HSE06 predicts that perovskite BiRhO3 has a calculated bandgap energy of 1.71 eV. In the lab, it shows a band gap of 1.3 eV (powder, diffuse reflectance).

r2SCAN+rVV10 predicts that Cs2S(0001) surface in P63/mmc has an E_surf of 0.13 J/m2.

r2SCAN+rVV10 predicts that LuAg3Br6 in P2/c has a volumetric mass density of 5.89 g/cm³, a decomposition energy ΔEd (compound minus competing phases) of 13 meV/atom and a cohesive energy of 3.37 eV per atom.

r2SCAN gives CaSn2 in R-3m a G-modulus of 29 GPa and a Young's modulus E of 70 GPa.

r2SCAN gives Ru7C in P-3m1 a volumetric mass density of 11.82 g/cm³, a decomposition energy ΔEd (compound minus competing phases) of 146 meV/atom, a cohesive energy of 6.32 eV per atom and a Fermi-level density of states of 0.72 per eV per atom.

r2SCAN predicts that TiTcO4 in P21/c has a largest local moment of 1.56 μB, a saturation magnetization of 0.00 T and a lowest energy among non-FM spin configurations, referenced to FM of -171 meV per magnetic atom.

r2SCAN gives Sr2LaScO5 in P21/c a ΔEf of -3.33 eV per atom.

r2SCAN gives the (112) surface of TcMn4OsZn2C in Pmmm a workfunction of 4.77 eV.

r2SCAN predicts that PaZrOs in I4mm has a calculated bandgap energy of 0.00 eV.

r2SCAN predicts that Ta2Fe3Ge in P63/mmc has a volumetric mass density of 12.22 g/cm³, a decomposition energy ΔEd (compound minus competing phases) of -39 meV/atom, a cohesive energy of 5.87 eV per atom and a Fermi-level density of states of 0.88 per eV per atom.

r2SCAN gives Be3SiO4 in C222 a volumetric mass density of 2.91 g/cm³, a decomposition energy ΔEd (compound minus competing phases) of 209 meV/atom and a cohesive energy of 6.03 eV per atom.

r2SCAN gives Ba3CS in C2/m (remark: the magnetic order is undecided) a magnetization M of 0.14 μB/atom.

r2SCAN predicts that AlMo3N5 in C2221 has a magnetization M of 0.00 μB/atom.

HSE06 predicts that BiPuO4 in R-3m has a HSE06 Young's modulus of 173 GPa, an elastic shear modulus μ at the HSE06 level of 64 GPa, a bulk modulus calculated with the HSE06 hybrid functional of 189 GPa and an acoustic impedance Z of 54.6 MRayl.

r2SCAN+rVV10 gives CuNiFeKrS4 in P-1 a volume per atom of 20.1 A^3/atom.

PBEsol+DMFT at 600 K with U = 10 eV, J = 1.3 eV and a fixed double counting, paramagnetic gives Co2PdS4 in Imma (u: 10.0, j: 1.3, double counting: fixed, bands: pbesol, kelvin: 600) a PM-state E_gap (DMFT) of 0.0 eV, a DFT+DMFT mass enhancement factor of 1.61, a Sommerfeld constant per formula unit calculated within DMFT of 13.3 mJ/(mol K²), a largest long-lived local moment along one axis in paramagnetic DMFT of 0.57 μB and a largest DMFT instantaneous on-site magnetic moment (z component) of 1.67 μB.

PBEsol gives Cr3Al3C in Fd-3m a calculated bandgap energy of 0.00 eV.

HSE06 predicts that La2Re3O9 in P63/m has a calculated Eg^dir of 2.57 eV, a volumetric mass density of 8.82 g/cm³ and a decomposition energy ΔEd (compound minus competing phases) of 110 meV/atom.

PBEsol+DMFT at 600 K with a fixed double counting, paramagnetic predicts that LaFe4Al8 in P1 (double counting: fixed, kelvin: 600) has a DMFT instantaneous local magnetic moment of 2.45 μB.

r2SCAN gives half-Heusler MnNiSb in F-43m a calculated bandgap energy of 0.00 eV. In the lab, it shows a band gap of 0 eV (C1_b half-Heusler, metallic, no gap).

r2SCAN predicts that Ir2WO6(111) surface in P42/mnm has an E_surf of 1.75 J/m2.

r2SCAN gives ThUTc4 in F-43m a volumetric mass density of 12.85 g/cm³, a decomposition energy ΔEd (compound minus competing phases) of 174 meV/atom, a cohesive energy of 6.07 eV per atom and a Fermi-level density of states of 1.51 per eV per atom.

r2SCAN gives RuTaO5 in Pbam a net magnetic moment per magnetic atom with unconstrained spin directions of 0.00 μB.

r2SCAN+rVV10 gives CrPoI in F-43m a magnetization M of 0.00 μB/atom.

r2SCAN gives YAg3PdO4 in R3 a volumetric mass density of 6.87 g/cm³, a decomposition energy ΔEd (compound minus competing phases) of 96 meV/atom and a cohesive energy of 4.38 eV per atom.

r2SCAN gives Ba5YbIn4F24 in P4/m (remark: the magnetic order is undecided) a largest local moment of 0.26 μB, a saturation magnetization of 0.01 T and a lowest energy among non-FM spin configurations, referenced to FM of 0.0 meV per magnetic atom.

r2SCAN gives NaLaAu2As2 in Pnnm a magnetization M of 0.00 μB/atom.

r2SCAN predicts that Ca2MoCu in P4/nmm (remark: the magnetic order is undecided) has a largest local moment of 0.12 μB, a saturation magnetization of 0.05 T and an absolute DOS spin polarization at EF of 16 %.

an optimally tuned hybrid (PBE-based, with a spin-orbit correction) predicts that CsPbBSe3 in P213 has a calculated direct–fundamental bandgap difference (optimally tuned hybrid functional) of 0.00 eV.

r2SCAN+U gives FePtInO5 in Cm a largest local moment of 4.01 μB and a lowest energy among non-FM spin configurations, referenced to FM of -99 meV per magnetic atom.

r2SCAN gives CaAgSe2 in Fd-3m a volume per atom of 23.9 A^3/atom.

r2SCAN predicts that CuFe5N4 in P1 has a volume per atom of 10.6 A^3/atom.